DFT results

## CdMnTe2 in R3m, at 1.5 GPa
SCAN results
net spin moment: 1.25 μB per atom

## CoNiSbI in P3m1
PW91 results
net spin moment: 0.55 μB per atom

## GaFeO3 in Pm-3m, no. 221
PBE+U results
net spin moment: 0.78 μB per atom
measured: GaFeO3 (orthorhombic Pc2_1n, Pna21): saturation moment per atom 0.09 μB (ceramic, 5 K, vibrating sample magnetometry)

## Sr2RuTaO6 in P4/mmm, no. 123
DFT (r2SCAN) results
net spin moment: 0.11 μB per atom

## Na2Ti7V2O19 in C2/m, no. 12
DFT (r2SCAN) results
net spin moment: 0.07 μB per atom

## InFeO3 in Cmcm, no. 63
DFT (r2SCAN) results
net spin moment: 0.00 μB per atom

## HfMoTi2O8 in Cmm2, no. 35
DFT (PBEsol) results
net spin moment: 0.17 μB per atom

## CoCuAl in F-43m, no. 216
LAK results
net spin moment: 0.55 μB per atom

## FePd in R-3m
DFT (PBEsol) results
net spin moment: 1.58 μB per atom
measured: Fe0.5Pd0.5 (alloy, Fm-3m): saturation moment per atom 1.586 μB

## BiVN2F2 in Cmmm, no. 65, +2.25% shear strain between [001] and [100]
DFT (PBE) results
net spin moment: 0.18 μB per atom

## KFeF3 (potassium trifluoroferrate(II)) in P4/mmm, no. 123
DFT (r2SCAN) results
net spin moment: 0.00 μB per atom

## CoZnO2 in P3m1, -0.75% biaxial strain in the (0001) plane
DFT (PBE) results
remark: not the ground state
net spin moment: 0.75 μB per atom